DFT results

DFT-HSE06 predicts that Ga₄CdSb₄Se (R3m) (+1.6% (0001) biaxial strain) has a lattice parameter a of 4.406 Å, a c of 52.85 Å, a crystal density of 5.366 g/cm3, a ⟨d_NN⟩ of 2.633 Å, a minimum first-shell distance around Ga of 2.450 Å and a first-shell Ga bond distance (max.) of 2.682 Å. DFT-r2SCAN predicts that fcc Ti has a lattice parameter a of 4.111 Å, a crystal density of 4.577 g/cm3 and a ⟨d_NN⟩ of 2.907 Å. Experimentally, Ti (P63/mmc) has a density of 4.5 g/cm³ (wire). Experimentally, Ti (fcc, Fm-3m) has a = 4.116 Å (film, nanostructure, nanocrystalline, ECR plasma sputtered on NaCl, X-ray and electron diffraction). DFT-HSE06 gives Cd7ZnS6Se2 (P3m1) a lattice parameter a of 4.172 Å, a c of 27.24 Å, a crystal density of 4.863 g/cm3 and a ⟨d_NN⟩ of 2.533 Å. DFT-PBEsol gives ZnIrCrTi (F4̄3m) a lattice parameter a of 6.041 Å, a crystal density of 10.77 g/cm3, a ⟨d_NN⟩ of 2.616 Å, a minimum first-shell distance around Zn of 2.616 Å and a first-shell Zn bond distance (max.) of 2.616 Å. DFT-HSE06 gives GaInS₃ (P6₁) (uniaxial strain ∥ [0001]: -1.5%) a lattice parameter a of 6.821 Å, a c of 17.86 Å, a crystal density of 3.886 g/cm3, a ⟨d_NN⟩ of 2.313 Å, a minimum first-shell distance around Ga of 2.252 Å and a first-shell Ga bond distance (max.) of 2.310 Å. Measurements on unstrained GaInS3 (hexagonal, P65) find a = 6.6, c = 17.9 Å (single crystal, 100 K, single-crystal X-ray diffraction). DFT-PBEsol gives Co3PtNi2 (I41/amd) (-1.2% biaxial strain in the (001) plane) a lattice parameter a of 3.542 Å, a c of 21.31 Å, a crystal density of 12.15 g/cm3, a ⟨d_NN⟩ of 2.459 Å, a minimum first-shell distance around Pt of 2.505 Å and a first-shell Pt bond distance (max.) of 2.546 Å. DFT-r2SCAN gives Zr₇C₃N₄ (R3̄m) (uniaxial strain ∥ [112̄0]: -0.5%) a lattice parameter a of 3.286 Å, a c of 56.29 Å, a crystal density of 6.937 g/cm3, a ⟨d_NN⟩ of 2.294 Å, a minimum first-shell distance around C of 2.285 Å and a first-shell C bond distance (max.) of 2.357 Å. DFT-r2SCAN predicts that defect chalcopyrite Ga₂HgSe₄ (uniaxial strain ∥ [001]: +1%) has a lattice parameter a of 5.788 Å, a c of 10.96 Å, a crystal density of 5.936 g/cm3, a ⟨d_NN⟩ of 2.461 Å, a minimum first-shell distance around Hg of 2.676 Å and a first-shell Hg bond distance (max.) of 2.676 Å. As measured, unstrained Ga2HgSe4 (defect chalcopyrite, I-4) has a = 5.715, c = 10.78 Å (298 K) and a density of 6.18 g/cm³.